DFT results

Task: estimate the EAM (force field) result for Ti2MoFe [P4/mmm] (remark: without LO-TO splitting).
Answer: highest Γ-point phonon frequency 256 cm-1

Q: What does DFT (r2SCAN) give for MgZn$_{2}$Te$_{3}$ (magnesium zinc telluride) [C222$_{1}$]?
A: The formation energy per atom is -0.7 eV/atom.

Q: What does TM give for a neutral hydrogen interstitial in Sn$_{2}$Ge$_{3}$Si$_{3}$ [Amm2] (32-atom cell, from the pure elements) (remark: doubtful: it includes the strain energy of another functional's geometry)?
A: The formation energy is 1.1 eV.

Q: What does DFT (r2SCAN) give for the (010) surface plane of Sr-Mg-Ag-Al compound SrMgAgAl$_{2}$ [Imm2] (4.5 Å film)?
A: The mean density of states in a window of roughly ±0.2 eV centred on E$_{F}$ is 0.578 states/eV per atom.

Task: estimate the DFT (PBEsol) result for MgHgZn4Te6 [P3m1].
Answer: formation energy per atom -0.4 eV/atom

Q: What does HSE06+D3(BJ) give for a two-dimensional structure of Sn$_{4}$TaS$_{5}$Se$_{5}$ [Cm] (2 layers) (remark: doubtful)?
A: The E$_{vac}$ − E$_{F}$ is 5.5 eV.

Q: What does DFT (PBEsol) give for the (001) surface plane of Co-Ni compound CoNi$_{5}$ [P2/m] (12.0 Å film)?
A: The E$_{vac}$ − E$_{F}$ is 5.1 eV.

Task: estimate the DFT (r2SCAN) result for the (100) surface plane of K$_{2}$PtAs$_{2}$ (potassium platinum arsenide) [Cmcm] (6.3 Å film).
Answer: surface energy per unit area 0.2 J m-2

Task: estimate the optB88-vdW result for the (11-20) surface of Co2PtNiCu4 [P3m1] (3.8 Å film) (remark: doubtful: it includes the strain energy of another functional's geometry).
Answer: surface energy per unit area 2.3 J m-2

Task: estimate the BEEF-vdW result for TiCo3Al2 [Cmmm].
Answer: mean density of states in a window of roughly ±0.4 eV centred on E$_{F}$ 0.515 states/eV per atom, spin polarisation in the vicinity of the Fermi level 34.74 % and max. atomic spin moment m$_{s}$ 0.474 μB

Q: What does vdW-DF-cx give for Cs$_{2}$KCr$_{3}$Te$_{6}$ (cesium potassium chromium telluride) [C2/m]?
A: The max. atomic spin moment m$_{s}$ is 3.231 μB.

Q: What does SevenNet-0 (machine-learned potential) give for the Nb-Au compound Nb$_{5}$Au [P-1] (remark: doubtful: it relaxed to a cell whose proportions differ from the given one's by over 8%)?
A: The shear modulus (VRH average) is 15.29 GPa, the aggregate Young's modulus Y (VRH) is 44.55 GPa, the VRH Poisson's ratio is 0.457, the v$_{L}$ (polycrystal) is 4.396 km s⁻¹, the shear sound speed (polycrystalline) is 1.237 km s⁻¹ and the Θ$_{D}$ (elastic) is 159.3 K.

Q: What does DFT (PBEsol) give for the (11-20) surface plane of Ti$_{4}$AuGaC$_{2}$ (titanium gold gallium carbide) [P-6m2] (6.1 Å film)?
A: The surface energy per unit area is 2.4 J m-2.

Q: What does DFT (PBEsol) give for the (001) surface plane of Na$_{2}$Cu$_{2}$ZrS$_{4}$ (sodium copper zirconium sulfide) [C2/m] (13.0 Å film)?
A: The theoretical band gap is 0.0 eV.

Q: What does rVV10 give for the neutral molybdenum vacancy (next to 4 S and 2 Se) in Mo$_{3}$TiS$_{7}$Se [Pm] (24-atom cell) (remark: doubtful: the cell, or its vacuum, may be too small for this result)?
A: The mean density of states in a window of roughly ±0.4 eV centred on E$_{F}$ is 0.518 states/eV per atom.

Task: estimate the HISS result for NiVO$_{4}$ (nickel vanadium oxide) [C2/c].
Answer: theoretical widest DOS gap near the Fermi level E$_{F}$ 1.933 eV, theoretical ε(lowest unoccupied) − ε(highest occupied) 1.933 eV and max. atomic spin moment m$_{s}$ 0.921 μB

Task: estimate the DFT (r2SCAN) result for the (110) surface plane of Ca-La-Ni-Cu compound CaLaNiCu [Amm2] (4.3 Å film).
Answer: nearest-neighbor distance averaged over all atoms 2.613 angstrom, extent of the slab's atomic coordinates along the surface normal 3.286 angstrom and minimum distance between any two atoms 2.355 angstrom

Q: What does DFT (r2SCAN) give for the Pd-Ni compound Pd$_{5}$Ni [P4/mmm]?
A: The net magnetic moment μ is 0.5 μ_B/atom.

Task: estimate the SevenNet-l3i5 (machine-learned potential) result for the Ca-Rh-Pd compound Ca$_{5}$RhPd$_{4}$ [P4/mmm].
Answer: shear modulus (VRH average) 18.92 GPa, aggregate Young's modulus Y (VRH) 51.53 GPa, elastic constant C$_{11}$ 81.67 GPa, elastic constant C$_{12}$ 52.70 GPa, elastic constant C$_{13}$ 52.20 GPa and elastic constant C$_{33}$ 80.82 GPa

Q: What does OFR2 give for a zinc dopant on a gold site (site 2 of 2) in Sc-Zr-Au compound Sc$_{5}$ZrAu$_{4}$ [P4/mmm] (1 in 16) (remark: doubtful: it includes the strain energy of another functional's geometry)?
A: The ΔE$_{sub}$ is 0.8 eV.

Task: estimate the MACE-MPA-0 (machine-learned potential) result for KNaPtAs$_{2}$ (potassium sodium platinum arsenide) [Cmcm].
Answer: cell volume per atom 26 Å^3/atom

Q: What does hybrid DFT (HSE06) give for the (100) surface plane of Mn-Au-Ag compound MnAu$_{6}$Ag$_{2}$ [C2/m] (8.6 Å film) (remark: doubtful: it includes the strain energy of another functional's geometry)?
A: The surface energy per unit area is 1.0 J m-2.

Task: estimate the hybrid DFT (HSE06) result for a (010) slab of BaZnP (barium zinc phosphide) (about 12 Å thick (on the ordered crystal's own axes), with Hg for the outermost Zn).
Answer: theoretical lowest direct bandgap 0.694 eV

Task: estimate the hybrid DFT (HSE06) result for the (100) surface plane of Gd$_{2}$Te$_{3}$ (gadolinium telluride) [Pnma] (11.9 Å film).
Answer: theoretical band gap 1.0 eV

Task: estimate the PET-MAD-S 1.6 (machine-learned potential) result for a platinum dopant on a germanium site in chalcopyrite MgGeP$_{2}$ (1 in 8).
Answer: ΔE$_{sub}$ 1.0 eV

Task: estimate the DFT (PBEsol) result for a neutral Ge vacancy (5-fold site) in Ir5Ge7 [I4mm] (36-atom cell).
Answer: mean density of states in a window of roughly ±0.4 eV centred on E$_{F}$ 0.369 states/eV per atom

Q: What does DFT (PBEsol) give for a cobalt dopant on an iron site in Ta$_{3}$FeS$_{6}$ (tantalum iron sulfide) [P6$_{3}$22] (1 in 4) (remark: doubtful)?
A: The total spin moment per cell is 1.77 μB.

Task: estimate the hybrid DFT (HSE06) result for the (110) surface plane of FeNaCs$_{2}$Cl$_{6}$ double perovskite (14.5 Å film).
Answer: theoretical band gap 2.8 eV
When bulk FeNaCs2Cl6 (cubic ordered double perovskite, Fm-3m) is measured, the band gap is 2.48 eV (single crystal, 90 K, optical absorption).

Task: estimate the DFT (PBEsol) result for WCoNi2 [I4/mmm].
Answer: frequency of the lowest Γ-point optical mode (negative values denote imaginary frequencies) 167.4 cm-1

Task: estimate the HISS result for the (10-10) surface of K2UF6 [P-62m] (5.7 Å film).
Answer: net magnetic moment μ 0.2 μ_B/atom

Q: What does DFT (r2SCAN) give for a manganese dopant on an antimony site in SnAg$_{2}$SbTe$_{4}$ [P2/m] (1 in 4)?
A: The mean density of states in a window of roughly ±0.4 eV centred on E$_{F}$ is 0.304 states/eV per atom, the spin polarisation in the vicinity of the Fermi level is 12.12 %, the total spin moment per cell is 4.663 μB and the max. atomic spin moment m$_{s}$ is 4.531 μB.

Task: estimate the DFT (r2SCAN) result for a gold dopant on a palladium site (site 1 of 4) in Co-Pd-Ni compound CoPdNi [P3m1] (8.33% Au).
Answer: mean density of states in a window of roughly ±0.4 eV centred on E$_{F}$ 1.005 states/eV per atom, spin polarisation in the vicinity of the Fermi level -66.04 %, total spin moment per cell 35.19 μB and max. atomic spin moment m$_{s}$ 2.076 μB